First-principles data

| Crystal | Space group | Case | Method | Result | experiment |
|---|---|---|---|---|---|
| orthorhombic Mo3ReS8 | Imm2 | (010)-plane biaxial strain: -1% | GFN1-xTB (tight binding) | average DOS within approximately ±0.4 eV of the Fermi level 0.247 states/eV per atom | - |
| rhombohedral InAlSb2 | R3m | - | PET-OMat-S (machine-learned potential) | polycrystalline shear modulus in the Voigt-Reuss-Hill approximation 21.58 GPa; E_VRH 55.54 GPa; stiffness matrix element C11 77.01 GPa; stiffness matrix element C12 29.49 GPa; stiffness matrix element C13 24.00 GPa; stiffness matrix element C33 81.54 GPa | - |
| orthorhombic LiCaCu4 | Cmmm | (100)-plane biaxial strain: +1.5% | PBE | longest center-to-vertex distance in the Cu coordination polyhedron 3.057 angstrom; perpendicular strain ε_⊥ along the (100) normal -1.072 % | - |
| orthorhombic Na2Mg2CSe | Pmm2 | - | SevenNet-l3i5 (machine-learned potential) | formation energy per atom -0.11 eV per atom | - |
| orthorhombic SiGe | Imm2 | (010)-plane biaxial strain: +0.5% | vdW-DF2 | electron effective mass 0.25 m0 | - |
| 4H-SiC | P63mc | -0.75% biaxial strain in the (0001) plane | PBE | calculated E_gap 2.17 eV | unstrained SiC (4H, P63mc): band gap 3.26 eV (300 K) |
| tetragonal YRh2Si2 | I4/mmm | - | r²SCAN | softest optical mode frequency at q = 0 (negative if unstable) 136.4 cm-1 | - |
| body-centered tetragonal tin | I4/mmm | (110)-plane biaxial strain: -2.4% | PBEsol | volume per atom 26.1 Å³/atom | unstrained Sn (I4/mmm): volume 29.51 Å³/atom (diffraction) |
| Sc2TaNbO8 | P2 | -2.4% uniaxial strain along [100] | TPSS | calculated E_gap 3.77 eV | - |
| NbTaC2 | P4/mmm | - | PBEsol | volume per atom 11.0 Å³/atom | - |
| monoclinic Mg2CdZnTe4 | Pm | - | MACE-MPA-0 (machine-learned potential) | polycrystalline shear modulus in the Voigt-Reuss-Hill approximation 13.99 GPa; E_VRH 37.20 GPa | - |
| SnCdO2 | P4mm | on the lattice of SnZnO2 | LDA | average DOS within approximately ±0.4 eV of the Fermi level 0.310 states/eV per atom | - |